Calculated properties

Formula & Space group & Theory & Atomic volume [Å³/atom] & measured \\
\hline
ordered Si$_{1.5}$Ge$_{0.5}$C & P2$_{1}$ & PBEsol & 13.1 & - \\
LiAg & P63/mmc & PET-MAD-S 1.6 (machine-learned potential) & 16.0 & LiAg (Pm-3m): volume 15.90 Å³/atom (diffraction) \\
Cs$_{3}$OBr & Pm-3m & MACE-MPA-0 (machine-learned potential) & 40.1 & - \\
PbSnSSe & R3m & PBEsol & 25.8 & - \\